Computed values

Within HSE06@PBE, a free-standing 2D crystal of γ-gallium(II) selenide [R3m] (N = 2 layers) is found to have a theoretical direct gap E$_g$,dir of 2.385 eV. Measurements on GaSe (R3m) find a band gap of 2.3 eV (film, doped, 3 layers, 77 K, Scanning tunnelling spectroscopy).
A (110) slab of magnesium lead tin sulfide MgPb$_4$SnS$_6$ [P2/m] (film thickness 10.8 Å) was studied in PBEsol, where its ionization energy equals 4.69 eV.
Al3In5N4P4 [Cm] was studied in LDA, where its ΔH$_f$ equals -0.30 eV per atom.
Within PET-MAD-S 1.6 (machine-learned potential), the tin silicide Sn$_3$Si$_5$ [P$\bar{4}$3m] is found to have a Voigt–Reuss–Hill shear modulus of 36.42 GPa, an isotropic Young's modulus in the Voigt–Reuss–Hill (VRH) scheme of 92.00 GPa, a highest Γ-point phonon frequency of the simulation cell of 425.8 cm⁻¹, a mixing enthalpy (reference states: Si and Sn, both in space group Fd$\bar{3}$m) of 150.3 meV per atom, a Poisson's ratio ν$_H$ in the Hill approximation of 0.263 and a theoretical Vickers hardness (H$_v$, empirical model) of 5.499 GPa.
the (001) hafnium titanate surface [C2/m] (film thickness 13.0 Å) was studied in optB88-vdW (remark: doubtful: it includes the strain energy of another functional's geometry), where its γ$_{surf}$ equals 1.44 J/m².
The (110) surface of CuTe [Fm-3m] (7.6 Å film) was studied in PBE, where its mean density of states in a window of roughly ±0.2 eV centred on E$_F$ equals 0.629 states/eV per atom.
Within r2SCAN, SrPbZrTiO6 [Pmm2] is found to have a ΔH$_f$ of -3.10 eV per atom.
An aluminum-on-titanium substitution (Al$_{Ti}$) in titanium vanadium oxide TiVO$_4$ [Cmmm] (sublattice concentration 1/4) was studied in PBE, where its mean density of states in a window of roughly ±0.4 eV centred on E$_F$ equals 0.347 states/eV per atom, its DOS spin polarization near E$_F$ equals 87.06 %, its net spin magnetization integrated over the cell equals 2.998 μ_B and its largest single-site spin moment (m$_{max}$) equals 0.852 μ_B.